AlB2-type plutonium diboride (P6/mmm, #191), ε_[0001] = +3%, uniaxial | PET-OMat-S (machine-learned potential) (remark: not the ground state) | cell volume per atom 11 Å3/atom [measured: unstrained PuB2 (P6/mmm): volume = 11.38 Å³/atom (diffraction)]
orthorhombic PbZn₃SSe₃ (Pmm2, #25) | r²SCAN | cell volume per atom 25 Å3/atom
monoclinic Fe₅Co₃NiPd (Cm, #8), ε_[010] = +0.75%, uniaxial | GGA-PBEsol | cell volume per atom 11 Å3/atom
Sr2SnI6 (R-3m) | rev-vdW-DF2 | enthalpy of formation -1.6 eV atom⁻¹
tetragonal AlAsS₄ (I4̄, #82) | r²SCAN | B0 23 GPa
Cr2TiTa2C5 (R3m) | GGA-PBEsol | a-axis lattice constant 3.062 angstrom | lattice parameter c 36.07 angstrom | crystal density 9.764 g/cm³ | average nearest-neighbor distance 2.116 angstrom
tetragonal LaNd₂SnO (P4/mmm, #123), biaxially strained by +2% in the (001) plane, cell otherwise fixed | PET-OMat-S (machine-learned potential) | energy relative to the unstrained structure 9.647 meV atom⁻¹ | ⟨σ∥⟩ (tension positive) 2.883 GPa
monoclinic Hg₄Se₃S (Cm, #8) | PET-MAD-S 1.6+D3(BJ) (machine-learned potential) | enthalpy of formation -0.2 eV atom⁻¹